DFT results

* Ba2BiF2 (I4/mmm), (103) surface: r²SCAN+rVV10 work function Φ 3.12 eV
* ISSc (#59): HSE theoretical minimum direct band gap 2.75 eV
* CaCo$_{4}$P$_{4}$Pr (#123): r²SCAN (remark: 4f moments left out) net spin moment 0.32 μ_B/atom
* B$_{2}$HfTaW (#136): r²SCAN incompressibility 264 GPa
* CI$_{6}$La$_{3}$ (#2): r²SCAN mass density 4.17 g/cm3, decomposition energy (negative if stable) 32 meV atom⁻¹, cohesive energy 4.25 eV atom⁻¹
* IrMo$_{6}$Re (#200): r²SCAN incompressibility 299 GPa
* gallium borate (GaBO$_{3}$) (#63): r²SCAN ΔH$_{f}$ -2.29 eV atom⁻¹
* Bi$_{4}$Na$_{12}$O$_{11}$ (#8): r²SCAN+rVV10 ΔH$_{f}$ -1.50 eV atom⁻¹
* rock-salt magnesium sulfide: r²SCAN cell volume per atom 17.6 Å³ per atom [experiment: volume = 17.61 Å³/atom (diffraction)]
* Ti3Be4Si4 (Immm): r²SCAN (remark: the magnetic order is undecided) net spin moment 0.08 μ_B/atom
* BaS$_{8}$Sn$_{7}$ (#8), temperature: 600, bands: hse06, carriers: holes, doping: 19: AMSET without the carriers' screening of phonons (r²SCAN's bands fitted to HSE06's, with spin-orbit coupling) p-type carrier mobility at 600 K computed with AMSET 18 cm² V⁻¹ s⁻¹, AMSET hole mobility along the second-best axis at 600 K 21 cm² V⁻¹ s⁻¹, Fröhlich scattering fraction for holes in the impurity-free crystal at 600 K 94 %, hole POP scattering rate at 600 K (undoped crystal) 168.4 per ps, hole mobility at p = 10¹⁹ cm⁻³ and 600 K (AMSET) 17 cm² V⁻¹ s⁻¹, electrical conductivity σ computed with AMSET for 10¹⁹ cm⁻³ hole doping at 600 K 27 S/cm
* KMoO2F (P3121): DFT-LDA incompressibility 165 GPa
* LaLi$_{2}$Mg$_{2}$Sb$_{4}$Sc (#164), temperature: 300, bands: hse06, doping: 20: r²SCAN's bands fitted to HSE06's (with spin-orbit coupling) band gap (+) or band overlap (−) of the band structure used, in HSE06 with SOC 0.04 eV
* Ac2Rh3PdGe4 (P-4m2): r²SCAN ΔH$_{f}$ -0.86 eV atom⁻¹
* Ac$_{2}$BiO$_{2}$ (#64): r²SCAN+rVV10 cell volume per atom 25.8 Å³ per atom
* BaMnO$_{6}$PbRe (#44), double counting: following, bands: r2scan, kelvin: 600: r²SCAN+DMFT at 600 K relative change in resistivity for a tenfold reduction in the assumed scattering rate 84 %
* InPt$_{2}$Se$_{3}$ (#164): r²SCAN+rVV10 theoretical E$_{gap}$ 0.00 eV
* IrSiTa (#216): HSE ΔH$_{f}$ -0.93 eV atom⁻¹
* BaSnIr2O6 (Cmcm): HSE net spin moment 0.00 μ_B/atom
* CdI2-type zirconium diselenide: a thermal average over PBEsol's bands (fitted to HSE06's) electron conductivity effective mass (HSE06) 0.506 mₑ
* Fe$_{2}$GeO$_{5}$ (#44), temperature: 300: r²SCAN+U (remark: without scattering by spins) largest eigenvalue of κ$_{lat}$ (r2SCAN+U, phonon BTE, T = 300 K) 30.58 W/(m·K), κ$_{l}$,avg (300 K, isotopically pure, BTE, r²SCAN+U) 17.72 W/(m·K), r2SCAN+U phonon thermal conductivity in the a direction at room temperature from Boltzmann transport theory 30.58 W/(m·K), r2SCAN+U phonon thermal conductivity in the b direction at room temperature from the Boltzmann transport equation 10.55 W/(m·K), κ$_{ph}$ ∥ c (300 K, BTE, r2SCAN with Hubbard U) 10.92 W/(m·K)
* PtSSi (#198), temperature: 900, bands: hse06, carriers: holes, doping: 19: strained cells' levels (r²SCAN, without spin-orbit coupling) deformation potential constant for holes 1.7 eV
* Ti2Co2SnTe (P-4m2), temperature: 300: r²SCAN+rVV10 c-axis phonon thermal conductivity κ$_{ph}$ at room temperature (Boltzmann transport equation, r²SCAN meta-GGA) 19.40 W/(m·K)
* BrDyS (#59): r²SCAN+rVV10 mass density 5.26 g/cm3, decomposition energy (negative if stable) -2 meV atom⁻¹ [experiment: density = 5.24 g/cm³ (FeOCl type, X-ray density)]